Simulation summary

- NbS2, sheet, on the lattice of NbSe2: AM05 density of states within about 0.2 eV of the Fermi level 0.984 states/eV per atom
- PtAu in P4/mmm, (110)-plane biaxial strain: +0.5%: DFT-PBE volume 16.8 Å³/atom
- NiAs-type TiS, (0001)-plane biaxial strain: +2.25%: PW91 theoretical band gap 0.00 eV
- ordered Sn₀.₅Ge₀.₅Se₂ in P2/m: PBE+D3(BJ) volume 23.8 Å³/atom
- cubic CdS in F-43m: GLLB-SC theoretical smallest direct gap 2.306 eV; vs expt.: band gap 2.42 eV (sphalerite, 298 K)
- TaP in I4₁md: DFT-PBEsol volume 15.5 Å³/atom
- Nb in Fm-3m: DFT (LDA) density of states within about 0.2 eV of the Fermi level 1.553 states/eV per atom, mean Fermi velocity 4.865 10⁵ m/s
- HfC in P6₃mc: DFT (LDA) volume 13.9 Å³/atom
- ordered HgTe₀.₃₇₅Se₀.₂₅S₀.₃₇₅ in P4mm: SevenNet-0 (machine-learned potential) volume 35.2 Å³/atom
- GeBi₃SbTe₇ in P3m1: optB88-vdW mean electron mass 0.11 m_e
- rock-salt VC, (001)-plane biaxial strain: -2%: SCAN volume 8.6 Å³/atom; vs expt.: unstrained VC (Fm-3m): volume 9.14 Å³/atom (diffraction)
- TaMo₃ in Cmmm: DFT-r2SCAN density of states within about 0.2 eV of the Fermi level 0.441 states/eV per atom, mean Fermi velocity 7.295 10⁵ m/s
- NaMgAs in P4/nmm, (001)-plane biaxial strain: +1.2%: DFT-PBE energy relative to the unstrained cell 1.192 meV/atom, mean in-plane stress, positive in tension 0.790 GPa
- Co₂Pd₃Si₁₀ in I4/mmm: MACE-MPA-0 (machine-learned potential) volume 14.8 Å³/atom
- Al₂NP in R3m, uniaxially strained by -2.25% along [0001], zero transverse strain: PET-OMat-S+D3(BJ) (machine-learned potential) energy relative to the unstrained cell 6.452 meV/atom, uniaxial stress, positive in tension -6.365 GPa
- FeCoNi in P3m1, +1.5% [0001] uniaxial strain: DFT-PBE density of states within about 0.2 eV of the Fermi level 1.169 states/eV per atom, mean Fermi velocity 2.556 10⁵ m/s, spin polarisation near the Fermi level -69.85 %, largest spin moment on one atom 2.495 μB
- CSi₅ in P3m1: DFT-PBEsol density of states within about 0.2 eV of the Fermi level 0.129 states/eV per atom
- FePt2Pd in P4/mmm: DFT (LDA) (remark: not the ground state) density of states within about 0.2 eV of the Fermi level 1.237 states/eV per atom, mean Fermi velocity 2.823 10⁵ m/s, spin polarisation near the Fermi level -41.03 %, largest spin moment on one atom 3.203 μB
- TaWC2 in P4/mmm, +0.75% biaxial strain in the (001) plane: PET-OMAD-S (machine-learned potential) volume 10.7 Å³/atom
- SrTiO3 in Pm-3m, on the lattice of SrMnO3: DFT-PBEsol shear modulus (Hill average) 146.7 GPa, Young's modulus (Hill average) 371.0 GPa, elastic constant C11 495.8 GPa, elastic constant C12 145.5 GPa, elastic constant C44 130.3 GPa; vs expt.: unstrained SrTiO3 (Pm-3m): Young's modulus 267 GPa; unstrained SrTiO3 (cubic perovskite, Pm-3m): shear modulus 117 GPa, C11 315 GPa (single crystal, 300 K, resonant ultrasound spectroscopy); unstrained SrTiO3 (cubic, Pm-3m): C12 102.5 GPa (single crystal), C44 123.6 GPa (single crystal)
- TiWN₂ in P-6m2, P-6m2-ordered, unlike-pair fraction 8%: DFT-r2SCAN energy of formation -0.98 eV/atom
- Sn₃ZnO₄, 2D slab, both in-plane lattice constants changed by +4.5%: DFT-PBE (remark: doubtful) ionization energy 4.82 eV
- VMn in Pm-3m: DFT (LDA) Poisson's ratio (Hill average) 0.300, longitudinal speed of sound in a polycrystal 7.602 km/s, transverse speed of sound in a polycrystal 4.063 km/s, elastic Debye temperature 605.4 K
- WMo3Se6Te2 in P3m1: rev-vdW-DF2 energy of formation -0.52 eV/atom
- Si₂CGe in P-4m2, (001)-plane biaxial strain: -1%: SCAN density of states within about 0.2 eV of the Fermi level 0.195 states/eV per atom
- AgCrSe₂ in R3m, (11-20)-plane biaxial strain: +3%: DFT-PBE volume 22.1 Å³/atom; vs expt.: unstrained AgCrSe2 (R3m): volume 20.66 Å³/atom (4 K, diffraction)
- ordered Si₁.₅Sn₀.₂₅Ge₀.₂₅C in P1: DFT-PBEsol (remark: doubtful: it relaxed to a cell whose proportions differ from the given one's by over 8%) volume 13.5 Å³/atom
- InCuSc₂O₄ in P-6m2: MACE-MPA-0 (machine-learned potential) (remark: without LO-TO splitting) top optical phonon 697 cm-1
- γ-GaSe in R3m, -1% biaxial strain in the (0001) plane: optB88-vdW volume 25.6 Å³/atom; vs expt.: unstrained GaSe (P63/mmc): volume 24.24 Å³/atom (diffraction)
- TiCoSi in P-62m, (11-20)-plane biaxial strain: -1.2%: PET-OMat-S (machine-learned potential) energy relative to the unstrained cell 3.721 meV/atom, mean in-plane stress, positive in tension -3.856 GPa
- ordered In₀.₇₅Ga₀.₂₅Te₀.₅Se₀.₅ in F222, uniaxially strained by +2% along [001], zero transverse strain: WC theoretical band gap 0.00 eV
- YScAlInN₄ in Cm, -1.2% [001] uniaxial strain: PET-MAD-S 1.6 (machine-learned potential) volume 11.9 Å³/atom